crystal, symmetry, system, theory, remark, result, measured
LaCu2, P6/mmm, on the lattice of LaGa2, PBEsol, -, Debye characteristic temperature from elastic data 115.8 K, -
InAlP2, P-4m2, +1.6% biaxial strain in the (100) plane, GW (G0W0 from PBEsol), -, calculated smallest valence-to-conduction band gap at the same k-point 2.140 eV, "Al0.5In0.5P (alloy, F-43m): smallest direct gap 2.69 eV (film, 5 K)"
NiSe, P63/mmc, on the lattice of NiS, RPBE, -, total magnetic moment per atom 0.00 μ_B/atom, -
PbS, F-43m, -, PBEsol, -, heat of formation -0.30 eV/atom, PbS (Fm-3m): formation enthalpy -100.4 kJ/mol (298 K)
MgLiBi, F-43m, -, PET-OMAD-S (machine-learned potential), -, volume per atom 22.6 Å3/atom, -
Zr2TiN3, P-3m1, -, PBE, -, calculated energy gap 0.00 eV, -
wurtzite cadmium sulphide, -, -, PET-OMAD-S (machine-learned potential), without LO-TO splitting, highest optical phonon frequency at Γ 294 1/cm, "CdS (F-43m): highest zone-centre phonon 246 cm⁻¹ (film, 4.1 nm, 100 K, in situ resonant Raman)"
AgCuAl2, Pmm2, -, PBEsol, -, unit-cell parameter a 2.864 Å; lattice constant b 4.186 Å; lattice constant c 4.920 Å; crystallographic density Dx 6.344 g/cm³; mean nearest-neighbour distance 2.644 Å, -
LaIn2, P63/mmc, on the lattice of SrIn2, PBEsol, -, ρ0λ along c 13.83 10⁻¹⁶ Ω m², -
AgTi3, I4/mmm, -, AM05, -, volume per atom 16.4 Å3/atom, AgTi3 (P4/mmm): volume 17.31 Å³/atom (diffraction)
cubic zinc telluride, -, -0.8% biaxial strain in the (001) plane, revPBE, -, volume per atom 30.2 Å3/atom, unstrained ZnTe (F-43m): volume 28.22 Å³/atom (diffraction)
Nowotny–Juza lithium zinc phosphide, -, "-2.25% uniaxial strain along [111], other dimensions held", HSE06@PBE, -, calculated energy gap 1.79 eV, unstrained LiZnP (F-43m): band gap 2.04 eV (direct)